Within DD-r2SCANH+SOC, trigonal Hf₂S₁₀Sn₃ (space group P3̄m1, no. 164) is found to have a theoretical minimum direct band gap of 2.805 eV. Within r²SCAN, hexagonal BCa₃O₃Sb (space group P6₃/mmc, no. 194) is found to have an average electron effective mass of 0.71 m0. C49 HfSi₂ (space group Cmcm, no. 63) (P = 8 GPa) was studied in HSE06, where its average volume per atom equals 15.3 Å3/atom. Experimentally, HfSi2 (Cmcm) at ambient pressure has a volume of 16.23 Å³/atom (diffraction). AgCuSb (space group F-43m) (-3% biaxial strain in the (001) plane) was studied in r²SCAN, where its average volume per atom equals 19.1 Å3/atom. Within SevenNet-l3i5 (machine-learned potential), rhombohedral Al₂HfMgO₆ (space group R3, no. 146) is found to have a ΔH_f of -3.06 eV atom⁻¹. ZnMg3SeTe3 (space group Pmm2) was studied in r2SCAN+D4, where its theoretical band gap equals 2.13 eV. monoclinic Cu₂MgSe₂SiTe₂ (space group C2, no. 5) was studied in r²SCAN, where its ΔH_f equals -0.48 eV atom⁻¹. orthorhombic BiNa₃Se₄ (space group Cmmm, no. 65) was studied in r²SCAN (remark: doubtful: it relaxed to a cell whose proportions differ from the given one's by over 8%), where its B_0 equals 31 GPa. tetragonal F₆MoSr (space group I4/m, no. 87) (ε = +2% along [110], all other strain components zero) was studied in r²SCAN (remark: doubtful: the run may have ended in a false, metastable or unconverged electronic or spin state), where its density of states within about 0.2 eV of the Fermi energy equals 0.716 states/eV per atom and its spin polarization near E_F equals 100 %. FrRuF6 (space group R-3) was studied in SCAN+rVV10 (remark: doubtful), where its reciprocal of the direction-averaged inverse hole effective mass equals 7.585 m0 and its maximum local spin moment equals 2.151 μB. Within r2SCANh, trigonal Se (space group P3121) (+3% uniaxial strain along [0001], other dimensions held) is found to have a theoretical band gap of 1.31 eV. Experiment gives unstrained Se (P3121) a band gap of 1.8 eV (0 K). K2Tl3InCl6 (space group C2) was studied in r²SCAN (remark: doubtful), where its average electron effective mass equals 0.55 m0. Within rVV10, rhombohedral Cl₃H₄NSn (space group R3, no. 146) (P = 4.5 GPa) is found to have a lowest zone-center optical phonon frequency (negative if imaginary) of 49.92 cm⁻¹. CuAgSn (space group R-3m) was studied in r²SCAN, where its phonon contribution to the basal-plane electrical resistivity at 300 K equals 8.156 μΩ cm, its ρ_ph(300 K) along c equals 23.34 μΩ cm, its total EPC strength λ equals 0.373 and its mean free path of electrons at 300 K equals 13.09 nm. Within PBEsol, CsRbCd2P2 (space group P4mm) (-0.8% biaxial strain in the (001) plane) is found to have an E_strained − E_unstrained of 0.759 meV atom⁻¹ and a mean in-plane stress (negative in compression) of -0.543 GPa. tetragonal FeIr₂Ni (space group I4̄m2, no. 119) was studied in r²SCAN, where its volumetric mass density equals 16.08 g/cc, its average nearest-neighbour interatomic distance equals 2.616 Å, its length of lattice vector a equals 3.700 Å, its lattice constant c equals 7.529 Å and its average Fe-site bond length (12 nearest neighbors) equals 2.632 Å. monoclinic Al₂CFe₂La₂ (space group C2/m, no. 12) (+1.6% (001) biaxial strain) was studied in HSE12s, where its theoretical band gap equals 0.00 eV. Within PBEsol on HSE06 bands+SOC, rhombohedral GaS (space group R3̄m, no. 166) (shear strain of +1.12% between the [11̄00] and [0001] directions) is found to have a directionally averaged electron mobility at 300 K of 77.67 cm2/V·s and a hole mobility μ_h at 300 K (averaged over directions) of 68.51 cm2/V·s. Experimentally, GaS (P63/mmc) has an electron mobility of 25 cm²/(V s) (single crystal, 298 K, Hall mobility, n-type, under illumination, photo-Hall effect). Experimentally, unstrained GaS (P63/mmc) has a hole mobility of 80 cm²/(V s) (295 K). In2Al5N4As3 (space group R3m) was studied in r2SCAN+SOC, where its average volume per atom equals 16.1 Å3/atom. cubic AlHfNiRu (space group F4̄3m, no. 216) was studied in PET-OMat-S (machine-learned potential), where its ΔH_f equals -0.65 eV atom⁻¹. rhombohedral C₆Si₅Zr (space group R3, no. 146) was studied in PBEsol, where its static dielectric constant equals 15.7. GaAl2BAs4 (space group R3m) was studied in GFN1-xTB (tight binding), where its average volume per atom equals 20.1 Å3/atom. Within PBEsol, orthorhombic MoTa (space group Imma, no. 74) is found to have an average volume per atom of 16.4 Å3/atom. rhombohedral AlNaO₆Pb₂ (space group R3, no. 146) was studied in r²SCAN, where its average volume per atom equals 12.2 Å3/atom.